Co2 Cr1 O6 Ta1 [#146] was studied in r²SCAN+U, where its calculated energy gap equals 2.67 eV.

Within HSEsol, N1 P1 Si1 [#62] is found to have a calculated energy gap of 1.58 eV.

Within r2SCAN, Be1 Ni3 [#123] (no spin) is found to have a calculated energy gap of 0.00 eV.

Nb1 O3 Rb1 [#74] was studied in HSE06, where its calculated energy gap equals 5.68 eV.

Be3 Sb2 [#137] was studied in r²SCAN+rVV10, where its calculated energy gap equals 0.30 eV.

Na1 P1 Rb2 [#194] was studied in DD-RSH-CAM with spin-orbit coupling, where its calculated energy gap equals 1.25 eV.

Within HSE06, Cs1 Hg1 Se3 Y1 [#63] is found to have a calculated energy gap of 2.34 eV. Experimentally, it has a band gap of 2.54 eV (single crystal, (001) face, single-crystal optical absorption).

Within HSE06, Rb2ZrSnS4 [C2/c] is found to have a calculated energy gap of 1.95 eV.

Na6MgTiO4(N3)4 [P2/m] was studied in r²SCANh, where its calculated energy gap equals 2.78 eV.

Within HSE06, ScSbSe3 [Pnma] is found to have a calculated energy gap of 1.65 eV.

Within HSE06, HoO(OH) [P21/m] (remark: 4f levels left out) is found to have a calculated energy gap of 5.83 eV.

B2 F7 Tl1 [#5] was studied in r²SCAN0, where its calculated energy gap equals 8.57 eV.

Cd1 Cl3 Na1 [#148] was studied in DD-RSH-CAM with spin-orbit coupling, where its calculated energy gap equals 7.27 eV.

Ag2 P1 Se3 [#149] was studied in HSE06, where its calculated energy gap equals 1.21 eV.

Ag1 S3 Ta1 [#63] was studied in r²SCAN+rVV10, where its calculated energy gap equals 0.00 eV.

CuBeInS3 [Cc] was studied in HSE06, where its calculated energy gap equals 2.21 eV.

Within HSE06, orpiment (As2S3) [#14] is found to have a calculated energy gap of 2.96 eV. In the lab, As2S3 (P21/c) shows a band gap of 2.5 eV (monoclinic).

pyrite-type ZnS2 was studied in HSE06, where its calculated energy gap equals 2.50 eV. As measured, ZnS2 (Pa-3) has a band gap of 2.7 eV.

ZnMnSi2O6 [C2/c] was studied in r²SCAN+U, where its calculated energy gap equals 2.93 eV.

MgWN2 [P63/mmc] was studied in HSE06, where its calculated energy gap equals 1.59 eV.

Within HSEsol, Al2 Cd1 Se4 [#166] is found to have a calculated energy gap of 1.49 eV. In experiments on Al2 Cd1 Se4 (I-4), the band gap is 3.08 eV (13 K, optical energy gap).

Within HSE06, Rb1 Sb1 Se2 Y2 [#164] is found to have a calculated energy gap of 0.83 eV.

Within r2SCAN, Cr1 F4 Tl1 [#123] is found to have a calculated energy gap of 2.60 eV.

Within r2SCAN, Al2 Cu1 N4 P1 [#121] is found to have a calculated energy gap of 2.03 eV.

Li2 O7 Sn3 [#12] was studied in DD-r²SCANH with spin-orbit coupling, where its calculated energy gap equals 5.52 eV.

Within r2SCAN, Cu1 Lu1 Sn1 [#186] is found to have a calculated energy gap of 0.00 eV.

Cs2PbHgF6 [Fm-3m] was studied in HSE06, where its calculated energy gap equals 1.31 eV.

Within HSE06, Hf1 Mg1 N2 [#166] is found to have a calculated energy gap of 2.20 eV.

Al1 Ga3 O6 [#8] was studied in r²SCANh, where its calculated energy gap equals 4.47 eV. Experiment gives Al0.5Ga1.5O3 (alloy, monoclinic beta, C2/m) a band gap of 5.15 eV (film, XPS energy loss onset).

Al1 Cl6 Y1 [#149] was studied in HSE06, where its calculated energy gap equals 5.70 eV.

La3 Lu4 Th4 [#139] was studied in r2SCAN, where its calculated energy gap equals 0.00 eV.

Within r2SCAN, Ca1 Cu3 Ge4 O12 [#204] is found to have a calculated energy gap of 1.88 eV.